Q: What does Stillinger-Weber (force field) give for Cd3S2Se (space group P3m1) (-2% biaxial strain in the (0001) plane)?
A: The total energy per atom referenced to zero strain is 8.602 meV per atom and the direction-averaged in-plane stress σip (positive for tension) is -2.744 GPa.

Q: What does GGA-PBE give for Mn3FePd3Ni (space group Imm2, #44) (uniaxial [100] strain of +3%) (remark: not the ground state)?
A: The density of states within about 0.2 eV of the Fermi energy is 0.794 states/eV per atom, the spin polarization P close to the Fermi level is -64.11 % and the largest atomic spin magnetic moment is 3.771 Bohr magnetons.

Q: What does DFT-LDA give for PtS2 (space group P-3m1, #164) (ε_biax = -0.8% in the (0001) plane)?
A: The volume is 16.4 Å³ per atom.
In experiments on unstrained PtS2 (P-3m1), the volume is 18.26 Å³/atom (diffraction).

Task: estimate the GGA-PBE result for Li2Pd3SO8 (space group R-3m, #166).
Answer: unit-cell parameter a 5.979 angstrom, c lattice constant 15.45 angstrom, density 5.137 g/cm3 and mean nearest-neighbor separation 1.837 angstrom

Task: estimate the r2SCAN+D3(BJ) result for SrInSn (space group Pnma, #62) (remark: doubtful: it includes the strain energy of another functional's geometry).
Answer: formation energy per atom -0.61 eV per atom

Q: What does GGA-PBEsol give for Sr3HfZrO7 (space group I4mm)?
A: The effective mass of electrons is 0.52 mₑ.

Task: estimate the GGA-PBE result for Ce2Cl3Br3 (space group Pm, #6) (uniaxial [010] strain of -1.2%).
Answer: magnetic moment per atom 0.25 μB/atom

Q: What does PBE+D3 give for Al2PAs (space group Pm, #6) (remark: doubtful: it includes the strain energy of another functional's geometry)?
A: The formation energy per atom is -0.55 eV per atom.

Task: estimate the GGA-PBE result for ScMn6Ge6 (space group P6/mmm, #191).
Answer: density of states within about 0.4 eV of the Fermi energy 0.536 states/eV per atom, spin polarization P close to the Fermi level 6.27 % and largest atomic spin magnetic moment 2.078 Bohr magnetons
In the lab, it shows an ordered moment of 1.94 μB (for Mn, 300 K, neutron powder diffraction).

Task: estimate the DFT-LDA result for Ag4CuAl5 (space group P-6m2, #187).
Answer: volume 15.3 Å³ per atom

Q: What does GGA-PBEsol give for α-Mg3Sb2?
A: The wavenumber of the lowest-lying optical phonon at the Brillouin zone centre (negative if imaginary) is 75.12 cm⁻¹.

Q: What does PET-OMat-S (machine-learned potential) give for hcp Ru (space group P63/mmc, #194)?
A: The wavenumber of the lowest-lying optical phonon at the Brillouin zone centre (negative if imaginary) is 188.6 cm⁻¹.